## Ta2O5 [Cmmm], Cmmm starting structure
GW (G0W0@PBE) results
calculated band gap: 3.46 eV
expt.: Ta2O5 (phase not stated): band gap = 4.0 eV

## LuAlO3 [R3c], -0.8% biaxial strain in the (0001) plane
HSE06@PBE results
calculated band gap: 7.24 eV

## TaN [P63/mmc], at the lattice parameters of TcN
r2SCAN results
calculated band gap: 0.00 eV
expt.: unstrained TaN (ε, hexagonal B35): band gap = 0 eV (a metal, no gap)

## TaSnSe4 [P-3m1]
r2SCAN+rVV10 results
calculated band gap: 0.00 eV

## MnIn2O4 [Fd-3m], -1.5% biaxial strain in the (001) plane
AM05+U results
calculated band gap: 1.04 eV

## Mo4InSe8 [F-43m]
HSEsol results
calculated band gap: 0.00 eV

## AuBiIn [F-43m]
r2SCAN results
calculated band gap: 0.00 eV

## ordered SnS1.5Se0.5 [P3m1]
PBE0@PBE results
calculated band gap: 2.20 eV

## NbW3S7Se [Pm], under biaxial strain of +2% in the (001) plane, other dimensions fixed
GFN1-xTB (tight binding) results
calculated band gap: 0.00 eV

## Co2RhAl3 [P4/mmm]
PBE results
calculated band gap: 0.00 eV

## ordered W0.5Mo0.5S2 [P-6m2], uniaxial strain ε = +2% along [1-100]
PBE0@PBE results
calculated band gap: 1.93 eV
expt.: unstrained W0.5Mo0.5S2 (alloy, P63/mmc): band gap = 1.4 eV (photoluminescence at ambient conditions)

## Ba2HfPbO6 [P4/mmm], uniaxial strain ε = +1.2% along [001]
HSE06 results
calculated band gap: 1.44 eV

## ordered Sn0.5Ge0.5O2 [Cmmm]
GW (G0W0@PBE) results
calculated band gap: 2.66 eV

## Al3NP2 [P3m1]
r2SCAN results
calculated band gap: 0.59 eV

## Ba2HgFeS4 [P4/mmm], biaxial ε∥ = +0.5%, (110) plane
HSEsol results
calculated band gap: 0.00 eV

## Sn2HfGeN4 [Cm]
HSE06@PBE results
calculated band gap: 1.92 eV

## GeBi2Sb2Te7 [P3m1], under biaxial strain of +3% in the (0001) plane, other dimensions fixed
r2SCAN results
calculated band gap: 0.41 eV

## Ba2ZnWO6 [Fm-3m], +1.2% uniaxial strain along [110]
WC results
calculated band gap: 2.92 eV

## ordered Hf0.4Zr0.6C [R-3m]
PBE results
calculated band gap: 0.00 eV

## TiSi2O6 [C222], -2% uniaxial strain along [100]
PBEsol results
calculated band gap: 4.20 eV

## TiTaNbC3 [I4mm], under biaxial strain of +1.6% in the (001) plane, other dimensions fixed
LDA results
calculated band gap: 0.00 eV

## TaW3Si8 [Immm]
PBEsol results
calculated band gap: 0.00 eV

## Pb2BiTaO6 [Amm2], +1.12% shear, axes [001] and [100]
rSCAN results
calculated band gap: 1.88 eV

## Rh2CdSn [Fm-3m], at the lattice parameters of Rh2CuSn
PBEsol results
calculated band gap: 0.00 eV